Formula  Symmetry  Case  Theory  Remark  Result  experiment
ZnHgSe2  #160  under biaxial strain of +2% in the (0001) plane  optB86b-vdW  without LO-TO splitting  highest zone-center phonon 200 cm-1  -
Cs2NaInCl6  Fm-3m  +1.6% biaxial strain in the (001) plane, other dimensions held  PBEsol  -  mean electronic relative permittivity 2.918; long-wavelength refractive index (mean over directions) 1.708; birefringence (extraordinary less ordinary index) -0.002  -
HfW2TiO8  Cmmm  -  PBE  -  volume 12 Å³/atom  -
3R-MoSSe  R3m  -  rev-vdW-DF2  -  formation energy -0.8 eV/atom  -
AgGeVO5  #15  -  PBE+U  -  formation energy -1.8 eV/atom  -
ZnPt  P213  -  PBEsol  -  density of states within about 0.2 eV of the Fermi level 0.403 states/eV per atom  -
Mn2CdZn  P4/mmm  -  LDA (VWN)  -  magnetic moment 1.6 μB/atom  -
Bi2HgO6  #136  -  PBE  -  density 8.835 g/cm³; mean distance to the nearest neighbour 2.177 Å; lattice constant a 5.051 Å; lattice constant c 10.53 Å; mean distance from the Hg site to its 6 nearest neighbours 2.296 Å  -
IrPtGe2  Pmn21  -  LDA  -  density of states within about 0.2 eV of the Fermi level 0.155 states/eV per atom  -
Zn6S4SeTe  #156  -  PBEsol  -  volume 21 Å³/atom  -
cubic CsGeCl3  Pm-3m  -  CHGNet 0.3.0 (machine-learned potential)  -  lowest optical phonon at the zone centre (negative if imaginary) -126.3 cm⁻¹  -
NbBa2LaO6  #123  -  r2SCAN  -  volume 17 Å³/atom  NbBa2LaO6 (C2/m): volume = 15.61 Å³/atom (300 K, diffraction)